Calculated properties

Task: estimate the the Hubbard-I limit (on PBEsol, with multiplets scaled to measurement) result for Yb2ZrS4 [Cmmm, No. 65].
Answer: Hubbard-I f-ion valence 2

Task: estimate the r2SCAN+rVV10 result for V2O5 [Fdd2, No. 43].
Answer: cell volume per atom 16 Å³ per atom
Experiment gives V2O5 (Pmmn) a volume of 12.91 Å³/atom (diffraction).

Task: estimate the r2SCAN+U result for TiVCl6 [R-3, No. 148].
Answer: calculated band gap 0.7 eV

Q: What does PBE give for La2MgRhO6 [P21/c]?
A: The maximum local magnetic moment is 0.47 μ_B, the J_s is 0.09 T, the abs((N_↑ − N_↓)/(N_↑ + N_↓)) at E_F is 96 % and the ferromagnetic stabilization energy relative to the lowest competing magnetic order is 9 meV per magnetic atom.

Task: estimate the r2SCAN result for RaYMn2O6 [Pmc2_1, No. 26].
Answer: cell volume per atom 12 Å³ per atom

Task: estimate the r2SCAN result for Th7B2C3 [Pm, No. 6].
Answer: mass density 10.66 g/cm3, energy relative to competing phases 18 meV atom⁻¹, crystal binding energy relative to isolated atoms 6.75 eV atom⁻¹ and DOS at E_F 0.76 per eV per atom

Q: What does r2SCAN give for Fe11Co3Pt2 [Pm-3m, No. 221]?
A: The calculated band gap is 0.0 eV.

Task: estimate the r2SCAN+rVV10 result for Tl3ErBr6 [C2, No. 5].
Answer: mass density 5.57 g/cm3 and energy relative to competing phases 39 meV atom⁻¹

Task: estimate the r2SCAN result for Cu3PS4 [I-42m, No. 121].
Answer: gravimetric O2 uptake in the first step 12.6 %

Task: estimate the r2SCAN result for SrMnNiP2 [P4/nmm, No. 129].
Answer: maximum local magnetic moment 3.58 μ_B, J_s 0.00 T, abs((N_↑ − N_↓)/(N_↑ + N_↓)) at E_F 0.0 % and ferromagnetic stabilization energy relative to the lowest competing magnetic order -455.7 meV per magnetic atom

Q: What does r2SCAN give for LaAuO2 [Pnnm, No. 58]?
A: The calculated band gap is 2.6 eV.

Task: estimate the r2SCAN result for V2WO6 [P-31m].
Answer: mass density 6.96 g/cm3, energy relative to competing phases 25 meV atom⁻¹, crystal binding energy relative to isolated atoms 6.33 eV atom⁻¹ and DOS at E_F 0.29 per eV per atom
Measurements on V2WO6 (trirutile, P42/mnm) find a density of 6.64 g/cm³ (powder, X-ray density).